First-principles data

formula & space group & case & method & remark & result & experimental value \\
\hline
(10-10)-oriented TiMn$_2$O$_6$ surface & P-31m & film 12.4 angstroms in thickness & PBEsol & not the ground state & workfunction 5.44 eV & - \\
YbCuSb & P6$_3$/mmc & V$_{Cu}^{0}$ defect, vs. pure elements, 24 atoms/cell & r2SCAN & doubtful & formation energy -0.27 eV & - \\
Sr$_2$Ca$_4$SeTe$_5$ & C2/m & - & HSE06 & - & calculated bandgap 2.38 eV & - \\
ScZr2N3 & P-3m1 & (10-10) surface, 8.3 Å film & r2SCAN & - & avg. NN distance r$_{NN}$ 2.108 angstrom; film thickness (nucleus to nucleus) 7.135 angstrom; shortest interatomic distance d$_{min}$ 1.961 angstrom & - \\
(1 1 0)-oriented W$_5$Ag$_2$ surface & C2/m & film 13.1 angstroms in thickness & HISS & - & calculated bandgap 0.00 eV & - \\
BaSrMgAs$_2$ & Cmc2$_1$ & - & PET-MAD-S 1.6 (machine-learned potential) & without LO-TO splitting & ω$_{max}$(Γ) 273 1/cm & - \\
HgIn$_2$PbCl$_4$ & C2/m & - & LAK & doubtful: it includes the strain energy of another functional's geometry & formation energy -1.15 eV atom⁻¹ & - \\
BeZn2STe2 & P63mc & (10-10) surface, 6.9 Å film & HSE06 & - & calculated minimum vertical band gap 2.399 eV & - \\
CoTeI & - & V$_{Co}^{0}$ defect in a sheet, supercell of 36 atoms & r2SCAN & - & total magnetization of the cell 1 μ_B; largest atomic spin magnetic moment 0.168 μ_B & - \\
In$_6$TeS$_3$Se$_2$ & P3m1 & O$_{S}$ defect (site 2 of 3), 1/9 substitution & rVV10 & - & substitution energy E$_{sub}$ -0.74 eV & - \\
MnCo$_2$CuN & P2/m & Cd$_{Cu}$ defect, 1/6 substitution & BEEF-vdW & - & DOS within ~0.4 eV of E$_F$ 0.893 states/eV per atom; electron spin polarization in an energy window around E$_F$ -28.94 %; total magnetization of the cell 32.99 μ_B; largest atomic spin magnetic moment 3.136 μ_B & - \\
Ba2PbSrO4 & Cmmm & - & LDA & - & electron effective mass m* 0.57 m_e & - \\
(1 0 0)-oriented PdZn$_3$ surface & I4/mmm & film 9.4 angstroms in thickness & PET-MAD-S 1.6 (machine-learned potential) & - & specific surface energy 1.27 J m⁻² & - \\
MgPdF$_6$ & R-3 & Be$_{Mg}$ defect, 1/4 substitution & BEEF-vdW & - & calculated maximum gap around the Fermi energy 1.831 eV; calculated energy of the lowest unoccupied state relative to the highest occupied state 1.831 eV & - \\
(1 1 0)-oriented Ti$_2$NbSb surface & P4/mmm & film 9.7 angstroms in thickness & r2SCAN & - & DOS within ~0.2 eV of E$_F$ 0.880 states/eV per atom & - \\
BaTiS3 & P4mm & - & HSEsol & - & calculated bandgap 0.33 eV & BaTiS3 (quasi-1D hexagonal, P63cm): band gap 0.35 eV (polarised infrared transmission) \\
HfTiV$_8$Si$_6$ & C2 & - & PBEsol & - & DOS within ~0.4 eV of E$_F$ 0.791 states/eV per atom & - \\
(10-10)-oriented NbMnAs surface & P-62m & film 16.7 angstroms in thickness & HSE12s & not the ground state; doubtful & workfunction 3.91 eV & - \\
NiCu$_2$Si & I-4m2 & - & MACE-MPA-0 (machine-learned potential) & - & formation energy -0.20 eV atom⁻¹ & - \\
(1 1 0)-oriented La$_2$RuPd surface & Fm-3m & film 7.5 angstroms in thickness & optB88-vdW & doubtful: it includes the strain energy of another functional's geometry & specific surface energy 1.14 J m⁻² & - \\
Ca$_3$Mg$_7$Zn$_4$ & C2/m & In$_{Mg}$ defect (3-fold site), 1/21 substitution & r2SCAN & - & substitution energy E$_{sub}$ -0.61 eV & - \\
(1 0 1)-oriented Hf$_5$MnSb$_2$ surface & I4/mcm & film 4.9 angstroms in thickness & PBEsol & - & avg. NN distance r$_{NN}$ 2.611 angstrom; film thickness (nucleus to nucleus) 3.628 angstrom; shortest interatomic distance d$_{min}$ 2.110 angstrom & - \\
rock-salt ZrN & - & - & r2SCAN+D3(BJ)-ATM & - & DOS within ~0.4 eV of E$_F$ 0.320 states/eV per atom & - \\
Hf$_6$NiTe$_2$ & P31m & Br$_{Te}$ defect, 1/6 substitution & TM & doubtful: it includes the strain energy of another functional's geometry & substitution energy E$_{sub}$ 1.81 eV & - \\